{"formula": "Y₂Te₂S", "sg": "R3̄m", "xc": "HSE06+D3", "calculated smallest direct band-gap energy Eg,dir [eV]": 1.44, "calculated band-gap energy (incl. SOC) [eV]": 0.54, "crystal density [g/cm^3]": 5.44, "E_compound − E_competing phases [meV atom⁻¹]": 174}
{"formula": "Mg2Mo3O8", "sg": "P63mc", "xc": "r²SCAN+U", "V/N [Å³ per atom]": 11.0, "experiment": "volume = 10.93 Å³/atom (293 K, diffraction)"}
{"formula": "ScRu₂B₂", "sg": "Fddd", "case": "(111) surface", "xc": "r²SCAN", "work function [eV]": 3.95}
{"formula": "Rb₃VSe₄", "sg": "Pnma", "xc": "r²SCAN+rVV10", "heat of formation [eV/atom]": -1.27}
{"formula": "ScIr₂Al", "sg": "Fm3̄m", "case": "(100) surface", "xc": "r²SCAN", "specific surface energy [J/m^2]": 2.50}
{"formula": "Hf₄Fe₄Ge₇", "sg": "I4/mmm", "xc": "r²SCAN", "G-modulus [GPa]": 90, "E-modulus [GPa]": 223}
{"formula": "Zn₆SnO₈", "sg": "Fm3̄m", "xc": "r²SCAN", "crystal density [g/cm^3]": 6.65, "E_compound − E_competing phases [meV atom⁻¹]": 139, "cohesive energy (E_coh) [eV/atom]": 3.87}
{"formula": "YZn(PO₄)(SO₄)", "sg": "I4̄m2", "xc": "r²SCAN", "calculated bandgap [eV]": 4.57}
{"formula": "Ni3Pt5", "sg": "Cmmm", "xc": "r²SCAN", "crystal density [g/cm^3]": 17.38, "E_compound − E_competing phases [meV atom⁻¹]": 29, "cohesive energy (E_coh) [eV/atom]": 5.39, "Fermi-level density of states [per eV per atom]": 1.18}
{"formula": "ScMoB4", "sg": "Pbam", "xc": "r²SCAN+rVV10", "heat of formation [eV/atom]": -0.67}
{"formula": "Hf₁₆AgC₁₂S₈", "sg": "R3m", "xc": "r²SCAN", "net spin moment [μB per atom]": 0.00}
{"formula": "AcSnGe", "sg": "Cmcm", "case": "(041) surface", "xc": "LDA", "specific surface energy [J/m^2]": 0.76}
{"formula": "MgIrGa", "sg": "Pnma", "xc": "GGA-PBEsol", "K0 [GPa]": 117}
{"formula": "CsTiW₃Si₈N₁₆", "sg": "P6̄m2", "xc": "r²SCAN", "crystal density [g/cm^3]": 5.25, "E_compound − E_competing phases [meV atom⁻¹]": -1, "cohesive energy (E_coh) [eV/atom]": 6.10, "Fermi-level density of states [per eV per atom]": 0.14}
{"formula": "HgGe₇V₁₆O₄₈", "sg": "P1̄", "xc": "r²SCAN+U", "crystal density [g/cm^3]": 5.07, "E_compound − E_competing phases [meV atom⁻¹]": 73}
{"formula": "ordered In₀.₁₂₅Al₀.₈₇₅Sb", "sg": "C2", "xc": "r²SCAN+rVV10", "heat of formation [eV/atom]": -0.23}